[DFT-HSE06] ZnCd5O6 (C2/m): heat of formation = -1.07 eV atom⁻¹
[DFT-r2SCAN] CuLaO3 (Im-3): heat of formation = -2.25 eV atom⁻¹
[DFT-r2SCAN] zirconium tungstate (ZrW2O8) (P213): heat of formation = -2.66 eV atom⁻¹
[r2SCAN+rVV10] Ti14V8SiCH3Se42 (R3): heat of formation = -1.08 eV atom⁻¹
[DFT-r2SCAN] InTa13S2 (P4/mmm): heat of formation = -0.23 eV atom⁻¹
[DFT-HSE06] wurtzite copper(I) iodide: heat of formation = -0.38 eV atom⁻¹; vs observed: CuI (marshite, F-43m): formation enthalpy = -67.8 kJ/mol (298 K)
[r2SCAN+rVV10] MgCu2SiSe4 (Pmn21): heat of formation = -0.63 eV atom⁻¹
[r2SCAN+rVV10] CuCaBaH5 (Ama2): heat of formation = -0.50 eV atom⁻¹
[DFT-r2SCAN] Cu8Sm3KSi6As2 (P4/mmm): heat of formation = -0.55 eV atom⁻¹
[DFT-r2SCAN] ZnV (Cmme), NM calculation: heat of formation = -0.01 eV atom⁻¹
[DFT-HSE06] chalcopyrite copper indium sulfide: heat of formation = -0.64 eV atom⁻¹; vs observed: formation enthalpy = -221.7 kJ/mol
[DFT-r2SCAN] InCu4Lu3Ba6O10Se4 (Cm): heat of formation = -2.42 eV atom⁻¹
[DFT-r2SCAN] Sc2Zr3Hg4B8 (P-3m1): heat of formation = -0.76 eV atom⁻¹
[DFT-r2SCAN] RhMnPo (F-43m): heat of formation = -0.24 eV atom⁻¹
[DFT-r2SCAN] LaBa24O25 (R-3m): heat of formation = -2.78 eV atom⁻¹
[DFT-r2SCAN] AlMn2La2Na2O10 (I4mm): heat of formation = -2.61 eV atom⁻¹